Computed values

Zn2Mo3O8 (space group P63mc, no. 186) / r2SCAN meta-GGA (remark: doubtful: this method may have relaxed the cell to another structure than the given one) / cell parameter a: 5.747 angstrom / unit-cell parameter c: 10.41 angstrom; vs expt.: a = 5.784 Å (hexagonal layered Mo3O8 type, powder XRD)
InGaSeTe, Mg dopant on an In site (MgIn) in a sheet, sublattice concentration 1/9 / r2SCAN meta-GGA / cell parameter a: 4.008 angstrom / out-of-plane distance between the outermost atoms: 5.371 angstrom / ⟨d⟩ from the doped site to its 4 NNs: 2.722 angstrom / relative change in area per atom: -2.197 %
Ca2AuO2Cl (space group R-3m, no. 166) / HSE06 hybrid DFT / cell parameter a: 3.764 angstrom / unit-cell parameter c: 27.96 angstrom / crystal density: 5.004 g cm⁻³ / nearest-neighbor distance averaged over all atoms: 2.255 angstrom / average distance from Ca to its 3 nearest neighbors: 2.249 angstrom
WC-type ZrSe (space group P-6m2, no. 187) / r2SCAN meta-GGA / cell parameter a: 3.580 angstrom / unit-cell parameter c: 3.626 angstrom
Nb4Sn3 (space group I4/mmm, no. 139) / r2SCAN meta-GGA / cell parameter a: 3.605 angstrom / unit-cell parameter c: 21.13 angstrom
In3Ga5N8 (space group Cm, no. 8) / r2SCAN meta-GGA / cell parameter a: 10.77 angstrom / unit-cell edge length b: 6.619 angstrom / unit-cell parameter c: 5.763 angstrom
Bi2S2Te (space group R3m), Ti substituting for Bi (next to 3 S and 3 Te), 1 in 14 / r2SCAN+D3(BJ) / cell parameter a: 4.139 angstrom / unit-cell parameter c: 28.83 angstrom / ⟨d⟩ from the doped site to its 6 NNs: 2.679 angstrom / relative change in volume per atom: -0.896 %
Mg3GaAlN4 (space group Cc, no. 9) / HSE06 hybrid DFT / cell parameter a: 10.02 angstrom / unit-cell edge length b: 7.197 angstrom / unit-cell parameter c: 5.505 angstrom
VPd3 (space group Pm-3m), In substituting for V, 1 in 8 / r2SCAN meta-GGA / cell parameter a: 3.892 angstrom / ⟨d⟩ from the doped site to its 12 NNs: 2.807 angstrom / relative change in volume per atom: 0.805 %
In2Ga2Se5Te (space group P1, no. 1) / r2SCAN+D3(BJ) / cell parameter a: 3.972 angstrom / unit-cell edge length b: 6.886 angstrom / unit-cell parameter c: 10.09 angstrom
UPt2Sn (space group P63/mmc, no. 194) / DFT (PBEsol) / cell parameter a: 4.129 angstrom / unit-cell parameter c: 11.43 angstrom / crystal density: 14.70 g cm⁻³ / nearest-neighbor distance averaged over all atoms: 2.771 angstrom / shortest interatomic distance: 2.763 angstrom
Cd3HgTe4 (space group Amm2, no. 38), Se dopant on a Te site (SeTe) (next to 4 Cd), sublattice concentration 1/16 / r2SCAN meta-GGA / cell parameter a: 4.640 angstrom / unit-cell edge length b: 9.246 angstrom / unit-cell parameter c: 13.01 angstrom / ⟨d⟩ from the doped site to its 4 NNs: 2.691 angstrom / relative change in volume per atom: -1.231 %
GaAl2BAs4 (space group R3m, no. 160), Sn dopant on a Ga site (SnGa), sublattice concentration 1/4 / r2SCAN meta-GGA / cell parameter a: 3.903 angstrom / unit-cell parameter c: 38.13 angstrom / ⟨d⟩ from the doped site to its 4 NNs: 2.566 angstrom / relative change in volume per atom: 1.683 %
NaScS2 (space group R-3m) / r2SCAN meta-GGA / cell parameter a: 3.760 angstrom / unit-cell parameter c: 19.69 angstrom; vs expt.: a = 3.751 Å (powder diffraction)
In2GaAs3 (space group I-4m2, no. 119), Cd dopant on an In site (CdIn), doped with 10% cadmium / r2SCAN meta-GGA / cell parameter a: 4.204 angstrom / unit-cell parameter c: 17.97 angstrom / ⟨d⟩ from the doped site to its 4 NNs: 2.618 angstrom / relative change in volume per atom: -0.198 %
CrAl3 (space group I4/mmm, no. 139), Mo dopant on a Cr site (MoCr), sublattice concentration 1/8 / r2SCAN meta-GGA / cell parameter a: 3.818 angstrom / unit-cell parameter c: 8.086 angstrom / ⟨d⟩ from the doped site to its 12 NNs: 2.759 angstrom / relative change in volume per atom: 0.287 %
PdFe2CoNi (space group P4mm, no. 99) / DFT (PBEsol) / cell parameter a: 2.745 angstrom / unit-cell parameter c: 15.62 angstrom / crystal density: 9.472 g cm⁻³ / nearest-neighbor distance averaged over all atoms: 2.453 angstrom / average distance from Fe to its 8 nearest neighbors: 2.446 angstrom
Heusler MnCo2Sn, Fe dopant on a Co site (FeCo), sublattice concentration 1/16 / DFT (PBEsol) / cell parameter a: 5.898 angstrom / ⟨d⟩ from the doped site to its 8 NNs: 2.548 angstrom / relative change in volume per atom: -0.129 %
ZrAuGe2 (space group C2/m, no. 12) / r2SCAN meta-GGA / cell parameter a: 5.534 angstrom / unit-cell edge length b: 5.535 angstrom / unit-cell parameter c: 9.859 angstrom
Sc2SnS4 (space group P4/mmm, no. 123) / r2SCAN meta-GGA / cell parameter a: 5.303 angstrom / unit-cell parameter c: 5.316 angstrom
CaMg2Au2 (space group I4/mmm), Cd substituting for Mg, 1 in 10 / r2SCAN meta-GGA / cell parameter a: 4.234 angstrom / unit-cell parameter c: 12.43 angstrom / ⟨d⟩ from the doped site to its 8 NNs: 2.887 angstrom / relative change in volume per atom: 0.220 %
low cristobalite (silicon(IV) oxide), Fe dopant on a Si site (FeSi), doped with 12.5% iron / r2SCAN meta-GGA / cell parameter a: 4.968 angstrom / unit-cell parameter c: 7.017 angstrom / ⟨d⟩ from the doped site to its 4 NNs: 1.765 angstrom / relative change in volume per atom: 0.488 %
LaZr4Se8 (space group R-3m), W substituting for Zr (site 2 of 2), 1 in 16 / r2SCAN meta-GGA / cell parameter a: 7.554 angstrom / unit-cell parameter c: 21.37 angstrom / ⟨d⟩ from the doped site to its 6 NNs: 2.674 angstrom / relative change in volume per atom: -0.673 %
Sr2RuGa6 (space group P-3, no. 147), Ge dopant on a Ga site (GeGa), sublattice concentration 1/18 / r2SCAN meta-GGA / cell parameter a: 6.026 angstrom / unit-cell parameter c: 5.828 angstrom / ⟨d⟩ from the doped site to its 3 NNs: 2.626 angstrom / relative change in volume per atom: 0.167 %